{"formula": "HfSi5N8", "sg": "#6", "xc": "DFT (PBEsol)", "mass density [g/cm3]": 4.475, "average distance from each atom to its closest neighbor [Å]": 1.752, "a-axis lattice constant [Å]": 7.772, "unit-cell parameter b [Å]": 2.986, "c [Å]": 7.806, "β (conventional cell) [deg]": 118.0}
{"formula": "YBiGaN3", "sg": "#156", "xc": "r2SCAN meta-GGA", "calculated energy band gap [eV]": 0.77}
{"formula": "Mg2PdZn", "sg": "#123", "case": "-1% uniaxial strain along [110]", "xc": "DFT (PBE)", "lowest ω_opt(Γ) (< 0 if imaginary) [1/cm]": 99.71}
{"formula": "WB4", "sg": "#71", "case": "-1.5% biaxial strain in the (001) plane", "xc": "DFT (PBEsol)", "remark": "without LO-TO splitting", "highest phonon wavenumber at q = 0 (without LO–TO splitting) [1/cm]": 876}
{"formula": "Nb7Co6", "sg": "R-3m", "xc": "RPBE", "E_f [eV per atom]": -0.16}
{"formula": "Ge2Ga2S5", "sg": "#164", "xc": "DFT-LDA", "volume per atom [Å³ per atom]": 18.2}
{"formula": "ScInN2", "sg": "#166", "xc": "DFT (PBE)", "remark": "without LO-TO splitting", "highest phonon wavenumber at q = 0 (without LO–TO splitting) [1/cm]": 560}
{"formula": "GeSiO4", "sg": "#4", "case": "-1.2% biaxial strain in the (100) plane", "xc": "DFT (PBE)", "E_strained − E_unstrained [meV/atom]": 0.961, "half-trace of the in-plane stress tensor (compression negative) [GPa]": -0.617}
{"formula": "wurtzite AlN", "sg": "#186", "case": "+1.6% biaxial strain in the (11-20) plane", "xc": "GW (G0W0 from PBE)", "calculated minimum vertical band gap [eV]": 5.600, "experimental value": "unstrained AlN (wurtzite, P63mc): band gap 6.2 eV (298 K)"}
{"formula": "Zr2S3Se", "sg": "P3m1", "xc": "rev-vdW-DF2", "hole conductivity effective mass (directional harmonic mean) [m_e]": 0.305}
{"formula": "KBe2BO3F2", "sg": "#155", "case": "-1.6% uniaxial strain along [11-20]", "xc": "HSE06@PBE", "calculated minimum vertical band gap [eV]": 7.962, "experimental value": "unstrained KBe2BO3F2 (R32): optical gap 8.43 eV (UV absorption edge)"}
{"formula": "CdI2", "sg": "P42/nmc", "case": "on the lattice of HgI2", "xc": "r2SCAN+D3(BJ)", "average distance from each atom to its closest neighbor [Å]": 2.806, "Cd-site bond length averaged over the 4 nearest neighbours [Å]": 2.806}